Calculated properties

rutile GeO₂ by GW (G₀W₀@PBE) → calculated band gap 3.63 eV; vs measured: band gap 4.6 eV (rutile, single crystal, spectroscopic ellipsometry)
zinc-blende AgI, started as zinc blende by SCAN → E − EWZ 0.54 meV per atom
β-Nb2N in P-31m by PBE → calculated band gap 0.00 eV; vs measured: Nb2N (hexagonal, P63/mmc): band gap 0 eV (a metal, no gap)
NbNF in Cmmm by LDA (remark: doubtful: it includes the strain energy of another functional's geometry) → formation enthalpy -1.78 eV/atom
LaCu₂Ge₂ in I4/mmm by SCAN (remark: doubtful: it includes the strain energy of another functional's geometry) → formation enthalpy -0.65 eV/atom
InSbTe₃, two-dimensional (2D) nanosheet by PBEsol → average in-plane Young's modulus of the sheet 50.31 N/m
Y₂Cl₃Br₃ in Pm by PBEsol → mass density 3.893 g cm⁻³, mean NN distance 2.764 Å, a-axis length 7.645 Å, length of lattice vector b 3.819 Å, ∠(a, c) of the conventional cell 109.3 degrees, average Y-site bond length (9 nearest neighbors) 2.939 Å
CuZr in Cmcm by MS2 (remark: doubtful: it includes the strain energy of another functional's geometry) → formation enthalpy -0.16 eV/atom